DFT results

Calculations on Al2CaSb (P4/mmm, #123) with r²SCAN (remark: doubtful: the k-mesh, or the interpolation on it, may be too coarse) yield a mean distance to the nearest neighbour of 3.108 Å, a lattice constant a of 4.395 Å and a lattice constant c of 4.661 Å. Calculations on Cu2Co3Ti2 (R3m, #160) with GGA-PBEsol yield a density of states within about 0.2 eV of the Fermi level of 1.168 states/eV per atom, a spin polarisation near the Fermi level of -20.36 % and a largest spin moment on one atom of 1.623 μB. With r²SCAN, we obtain for GaAl5Sb5As (P1, #1) a computed smallest direct gap of 1.360 eV. With HSE, we obtain for Pd2Co (Cmcm, #63) a magnetic moment of 0.95 μB/atom. Calculations on Pb4CdSe3Te2 (Cm, #8) with GGA-PBEsol yield a formation energy of -0.44 eV/atom. With GGA-PBEsol, we obtain for Pd4RuFe3Sc8 (I4/mmm, #139) (under 6 GPa) a density of states within about 0.4 eV of the Fermi level of 0.415 states/eV per atom. Calculations on CdLi2SiS4 (I-42m, #121) with LC-ωPBE yield a computed smallest direct gap of 9.209 eV. When CdLi2SiS4 (Pmn21) is measured, the band gap is 3.76 eV. With r²SCAN, we obtain for TaV2Ge6 (C222, #21) (keeping the Hf2TaGe6 lattice) a computed band gap of 0.00 eV. Calculations on Sn2VTaSe8 (P-1, #2) with rVV10 yield a volume of 25.0 Å³/atom. Calculations on Cs2SO3 (P-3m1, #164) with PET-OMAD-S (machine-learned potential) yield a volume of 23.0 Å³/atom. With MACE-MPA-0 (machine-learned potential), we obtain for Pt3Co4Mn3 (P3m1, #156) a formation energy of 0.00 eV/atom. With GGA-PBEsol, we obtain for ordered HgGeTe0.5Se0.5 (P2_1/m, #11) a density of 8.381 g/cm³, a mean distance to the nearest neighbour of 2.717 Å, a lattice constant a of 6.677 Å, a lattice constant b of 5.801 Å, a lattice constant c of 8.089 Å and a β of the conventional cell of 107.7 °. Calculations on AuIn3Sr4N4 (I4mm, #107) (biaxial ε∥ = +0.75%, (001) plane) with r²SCAN yield a density of states within about 0.4 eV of the Fermi level of 0.344 states/eV per atom, an energy relative to the unstrained cell of 0.737 meV/atom and a mean in-plane stress, positive in tension of 0.923 GPa. Calculations on SiC (P4_122, #91) with PET-MAD-S 1.6 (machine-learned potential) yield a volume of 11.1 Å³/atom. In the lab, SiC (R3m) shows a volume of 10.33 Å³/atom (diffraction). Calculations on NbZn2In (P4/mmm) with GGA-PBEsol yield an elastic Debye temperature of 387.1 K. Calculations on TiCaCl6 (R-3, #148) with r²SCAN yield a volume of 25.3 Å³/atom. Calculations on TiB2 (R-3m, #166) with r²SCAN yield a formation energy of -0.72 eV/atom. Experiment gives TiB2 (P6/mmm) a formation enthalpy of -72 kcal/mol (298 K). With vdW-DF-cx, we obtain for BiNa2Tl (Pmmn, #59) an elastic Debye temperature of 165.8 K. With rev-vdW-DF2, we obtain for W2HfO8 (P-3m1, #164) (biaxial ε∥ = +1%, (0001) plane) a strain normal to the (0001) plane of -3.449 %. With r²SCAN, we obtain for ZnLi3Fe8Ge4 (I4/mmm, #139) (remark: doubtful: it relaxed to a cell whose proportions differ from the given one's by over 8%) a volume of 14.4 Å³/atom. With r²SCAN, we obtain for MoV2O8 (Cmm2, #35) a volume of 13.0 Å³/atom. As measured, it has a volume of 13.18 Å³/atom (diffraction). With HSE, we obtain for Mg2SnPb2Se5 (I4mm, #107) (remark: doubtful: it includes the strain energy of another functional's geometry) a formation energy of -0.81 eV/atom. Calculations on TeAs2 (P-3m1) (at 0.5 GPa) with r²SCAN+D4 yield a computed band gap of 0.00 eV. Calculations on MoTaHfS6 (R3, #146) with r²SCAN+rVV10 yield a volume of 20.7 Å³/atom.